Computed values

Task: estimate the WC result for a (001) slab of CoPtNi (t_film ≈ 13 Å, surface ∥ parent {0001}_hex, Au replacing the outermost Pt).
Answer: density of states within about 0.2 eV of the Fermi level 1.309 states/eV per atom, spin polarisation near the Fermi level -71.26 % and largest spin moment on one atom 1.884 μB

Task: estimate the LAK result for the Cd2SSe(11-20) surface (space group P3m1) (d_slab = 8.4 Å).
Answer: ionization energy 6.3 eV

Q: What does DFT-PBE give for Ga3NAs2 (space group Cm)?
A: The density is 5.395 g/cm³, the mean distance to the nearest neighbour is 2.188 Å, the lattice constant a is 14.10 Å, the lattice constant b is 3.781 Å, the lattice constant c is 8.969 Å and the β of the conventional cell is 106.2 °.

Task: estimate the DFT (LDA) result for tantalum pentoxide (Ta2O5) (space group Cmmm).
Answer: lattice constant a 3.821 Å, lattice constant b 12.95 Å and lattice constant c 3.848 Å

Task: estimate the DFT-PBE result for a neutral Al vacancy (site 2 of 4) in Ti3Al5 (space group Pmmm) (32-atom cell, Al-rich) (remark: doubtful: it includes the strain energy of another functional's geometry).
Answer: formation energy 1.8 eV

Task: estimate the DFT-PBEsol result for the (100) surface of Rb2S3 (space group Cmc21) (3.7 Å film).
Answer: ionization energy 4.6 eV

Q: What does DFT (LDA) give for Sn3SiGe4 (space group P-43m)?
A: The volume is 25 Å³/atom.

Q: What does DFT-PBE give for the TiTa2(0001) surface (space group P-3m1) (d_slab = 11.3 Å)?
A: The work function is 3.8 eV.

Task: estimate the PET-OMat-S (machine-learned potential) result for the (11-20) surface of GaBSb2 (space group R3m) (8.0 Å film).
Answer: surface energy 0.4 J/m2

Q: What does DFT-PBE give for the Nb2Cr2CN(110) surface (space group P4mm) (d_slab = 6.4 Å) (remark: doubtful: it includes the strain energy of another functional's geometry)?
A: The surface energy is 2.0 J/m2.

Q: What does PBE+D3(BJ) give for BiSbN2F2 (space group C2/c)?
A: The mean electron effective mass is 0.90 m_e.

Q: What does DFT-r2SCAN give for a (110)-oriented surface of niobium phosphide (NbP) (space group I4_1md) (d_slab = 4.7 Å)?
A: The mean distance to the nearest neighbour is 2.488 Å, the distance between the film's outermost nuclei is 3.806 Å and the shortest distance between two atoms is 2.446 Å.

Q: What does HSE06@PBE give for the β-TaNO(010) surface (space group P2_1/c) (d_slab = 7.5 Å)?
A: The calculated smallest direct gap is 1.724 eV.
Experiment gives bulk TaNO (P21/c) a smallest direct gap of 2.67 eV (powder, optical).

Task: estimate the DFT-PBEsol result for a neutral Zr vacancy in HfZrTiN3 (space group P3m1) (supercell size: 24 atoms, reference: pure elements).
Answer: formation energy 3.1 eV

Q: What does WC give for a S-for-N substitution in In3NP2 (space group P3m1) (1-in-4 replacement) (remark: doubtful: it includes the strain energy of another functional's geometry)?
A: The substitution energy is -2.3 eV.

Task: estimate the DFT-HSE06 result for the alpha-cristobalite silica(001) surface (space group P4_12_12) (d_slab = 7.0 Å).
Answer: calculated smallest direct gap 5.260 eV
When bulk SiO2 (P42/mnm) is measured, the optical gap is 8.75 eV (single crystal, 290 K, optical absorption threshold).